{"formula": "TiWP2", "sg": "P-6m2, #187", "xc": "r2SCAN meta-GGA", "ΔEf [eV atom⁻¹]": -0.86}
{"formula": "MgRh2Sn4", "sg": "R-3m, #166", "xc": "GGA-PBEsol", "volume [Å³/atom]": 21.6}
{"formula": "Ag2InGaTe2Se2", "sg": "Pc, #7", "xc": "HSE06 hybrid DFT", "computed bandgap energy [eV]": 1.27}
{"formula": "Au4Cd3Zn", "sg": "Im-3m, #229", "xc": "r2SCAN, from the Fermi surface", "average plasma frequency ωp [eV]": 8.75}
{"formula": "Al5O3N3", "sg": "Pmm2, #25", "xc": "HSE06 hybrid DFT", "computed bandgap energy [eV]": 5.04}
{"formula": "Mg3As2I12", "sg": "P622, #177", "xc": "HSE06 hybrid DFT", "ΔEf [eV atom⁻¹]": -0.68}
{"formula": "(10-11) ternary skutterudite Ge3Ir2Se3 surface", "sg": "R-3, #148", "xc": "r2SCAN meta-GGA", "remark": "may be polar", "E_surf [J/m²]": 0.99}
{"formula": "Ti5InGaC3", "sg": "R3m", "xc": "GGA-PBEsol", "shear modulus of elasticity [GPa]": 120, "modulus of elasticity [GPa]": 288}
{"formula": "KBC5", "sg": "Pmm2", "case": "start: r²SCAN, carriers: electrons", "xc": "G0W0@r2SCAN, with spin-orbit coupling where it matters, at 300 K", "DOS mass of electrons mde from G0W0 quasiparticle bands [m_0]": 0.34}
{"formula": "(130) K2PdP2 surface", "sg": "Cmcm, #63", "xc": "r2SCAN+rVV10", "remark": "may be polar", "E_surf [J/m²]": 0.57}
{"formula": "(111) AgIn3 surface", "sg": "Pm-3m, #221", "xc": "GGA-PBEsol", "work function [eV]": 4.01}
{"formula": "KCu3S2", "sg": "R-3m, #166", "xc": "DD-r2SCANH with spin-orbit coupling", "computed bandgap energy [eV]": 2.49, "observed": "KCu3S2 (C2/m): band gap 1.46 eV (powder, UV-vis absorption)"}
{"formula": "(001) ramsdellite titanium dioxide surface", "xc": "r2SCAN meta-GGA", "E_surf [J/m²]": 0.59, "observed": "TiO2 (rutile, P42/mnm): mean surface energy 2.2 J/m² (surface enthalpy)"}
{"formula": "Pd2PbBi4", "sg": "I4/mmm, #139", "xc": "optB86b-vdW", "net spin moment [Bohr magnetons per atom]": 0.00}
{"formula": "CaCo3Ti4O12", "sg": "R3, #146", "xc": "r2SCAN+U", "ΔEf [eV atom⁻¹]": -2.71}
{"formula": "CdZnSb2", "sg": "Pca21, #29", "case": "temperature: 600, bands: hse06, carriers: electrons, doping: 19", "xc": "perturbation theory (r2SCAN)", "AMSET input high-frequency relative permittivity": 21.5}